Computed values

## Ni4PtCo4 (I4/mmm), (110) facet, 21.2-Å-thick slab
DFT (r2SCAN) results
calculated energy gap: 0.00 eV

## Pd2HfZr (Cmmm)
r²SCAN+SOC results
mean density of states in a window of roughly ±0.4 eV centred on E_F: 0.842 states/eV per atom

## Ga3AlNAs3 (Pm), neutral Ga vacancy (site 3 of 3), 32-atom cell, from the pure elements
SevenNet-l3i5 (machine-learned potential) results
defect formation enthalpy ΔH_f: 1.36 eV

## germanium phosphide (P-3m1), isolated sheet, number of layers: 2
HSE06+D3(BJ) results
calculated direct band gap: 1.845 eV
measured: bulk GeP (C2/m): band gap 0.9 eV